First-principles data

At the HSEsol level, Y4Te3S4 in C2/m shows a volume of 26.9 Å³/atom. At the r2SCAN meta-GGA level, SrPa2O6 in C2/c shows a volume of 13.6 Å³/atom. At the r2SCAN meta-GGA level, NaScSiO4 in R-3 shows a volume of 13.9 Å³/atom. According to r2SCAN meta-GGA, KSi2N3 in Pbcn has a volume of 11.2 Å³/atom. At the r2SCAN meta-GGA level, K2Ag4Cr3O12 in P1 shows a volume of 15.8 Å³/atom. According to HSEsol, MgCd4S5 in I-4 has a volume of 24.1 Å³/atom. According to r2SCAN+rVV10, Li2PdI4 in I4/m has a volume of 32.0 Å³/atom. According to DFT (PBE), GdMgAu2 in P4/mmm has a volume of 21.5 Å³/atom. At the r2SCAN meta-GGA level, SrLaAlO4 in I4mm shows a volume of 12.7 Å³/atom. According to r2SCAN+rVV10, Na2NiO2 in Immm has a volume of 12.0 Å³/atom. In the lab, Na2NiO2 (Cmc21) shows a volume of 11.84 Å³/atom (diffraction). At the r2SCAN0 level, CsRbCa2F6 in Fm-3m shows a volume of 17.9 Å³/atom. According to r2SCAN+D4, PBr3 in Pnma has a volume of 32.8 Å³/atom.